formula; space group; case; functional; remark; result; measured
orthorhombic zirconium orthogermanate (ZrGeO4); Cmmm, orthorhombic; under biaxial strain of +1.6% in the (010) plane; LDA; -; "energy difference ΔE with respect to the unstrained lattice 11.37 meV per atom; mean biaxial stress (tension positive) 10.01 GPa"; -
monoclinic In3AlBi4; Pm, monoclinic; -; MACE-MPA-0 (machine-learned potential); -; volume 37.8 Å³ per atom; -
GaAl5PAs5; P3m1; -; LDA; -; volume 22.2 Å³ per atom; -
InGaP2; C2/m; -; MS-B86bl; -; volume 18.8 Å³ per atom; -
tetragonal In2GaAl3Sb6; P-4m2, tetragonal; -; AK13; -; hole effective mass mh* harmonically averaged over directions 0.181 m_0; -
TlSbTeO6; P312; -2% biaxial strain in the (0001) plane; MACE-MPA-0 (machine-learned potential); -; "energy difference ΔE with respect to the unstrained lattice 9.833 meV per atom; mean biaxial stress (tension positive) -4.635 GPa"; -
cubic BaIn2O4; Fd-3m, cubic; pressure: 4.5 GPa; r2SCAN; without LO-TO splitting; highest-frequency Γ mode without LO–TO splitting 622 1/cm; -
tetragonal SnSiO4; I4_1/a, tetragonal; -; mBEEF; -; volume 9.7 Å³ per atom; -
rhombohedral MgHgZn3Te5; R3m, rhombohedral; -; PET-MAD-S 1.6 (machine-learned potential); -; "lowest optical phonon frequency at Γ (imaginary shown as negative) 23.01 1/cm; directionally averaged lattice thermal conductivity κL at 300 K 3.224 W/m-K; lattice thermal conductivity perpendicular to the c axis at 300 K 4.029 W/m-K; lattice thermal conductivity κL along c at 300 K 1.615 W/m-K; orientation-averaged phonon thermal conductivity at 300 K for isotopically pure material 3.317 W/m-K"; -
HfIrGa; F-43m; -; HSE06; -; "DOS within ~0.2 eV of EF 1.246 states/eV per atom; average band velocity magnitude at EF 3.172 10⁵ m/s"; -
rhombohedral NaScPb2O6; R3, rhombohedral; under biaxial strain of -0.5% in the (10-10) plane; HSE12s; -; calculated Eg (direct) 2.145 eV; -
rhombohedral Ti2CuAl3; R-3m, rhombohedral; under biaxial strain of +1.5% in the (11-20) plane; r2SCAN; -; "a-axis lattice constant 5.200 Å; c-axis length 12.02 Å; mass density 4.297 g/cm^3; mean NN distance 2.639 Å; shortest Al–neighbor distance in the first coordination shell 2.494 Å; maximum first-shell bond length around aluminum 2.600 Å"; -
tetragonal HfIr2B2; I4/mmm, tetragonal; -; BEEF-vdW; -; volume 12.5 Å³ per atom; -
tetragonal CaHfGa; P4/nmm, tetragonal; -; r2SCAN; -; "ρph(300 K) in the ab plane 44.26 micro-ohm cm; c-axis electron-phonon resistivity at 300 K 220.2 micro-ohm cm; EPC constant λ 0.435; electronic mean free path ℓ at 300 K 3.944 nm"; -
tetragonal barium trisulfide (BaS3); P-42_1m, tetragonal; +1.5% biaxial (001) strain at constant perpendicular cell length; PBEsol; -; "energy difference ΔE with respect to the unstrained lattice 3.132 meV per atom; mean biaxial stress (tension positive) 1.436 GPa"; -
tetragonal Ta5NbRu2; I4/mmm, tetragonal; -; r²SCAN+SOC; -; volume 16.8 Å³ per atom; -
hexagonal NaCuSe; P6_3/mmc, hexagonal; -; HSE06; -; formation energy -0.78 eV atom⁻¹; -
tetragonal Mg2Sc2Ni; I4/mmm, tetragonal; under biaxial strain of -1% in the (001) plane; PBEsol; -; calculated bandgap energy 0.00 eV; -
BaHfP2O8; P-3m1; -; MACE-MPA-0 (machine-learned potential); -; formation energy -3.06 eV atom⁻¹; -
tetragonal Ba2Ta2Se2OF2; I4/mmm, tetragonal; -; r2SCAN; -; DOS within ~0.2 eV of EF 0.344 states/eV per atom; -
TiZnIn2; P4/mmm; on the lattice of ScZnIn2; PBEsol; -; "DOS within ~0.2 eV of EF 0.401 states/eV per atom; isotropically averaged Drude plasma energy 4.341 eV; bare in-plane plasma frequency ωp,ab 4.321 eV; Drude plasma energy ħω_p along the c axis 4.382 eV; (ρλ)_avg over directions 17.23 10⁻¹⁶ Ω m²; ab-plane ρ × λ 17.09 10⁻¹⁶ Ω m²"; -
B20 NiSi; P213; +2.4% uniaxial strain along [001]; AM05; -; volume 11.1 Å³ per atom; unstrained NiSi (Pnma): volume 12.09 Å³/atom (diffraction)
Ta2Ru2CN3; Pmm2; -; MACE-MPA-0 (machine-learned potential); -; volume 10.3 Å³ per atom; -
orthorhombic CoIrGe2; Pmn2_1, orthorhombic; -2% [010] uniaxial strain; HSE06; doubtful: it relaxed to a cell whose proportions differ from the given one's by over 8%; lowest optical phonon frequency at Γ (imaginary shown as negative) 84.98 1/cm; -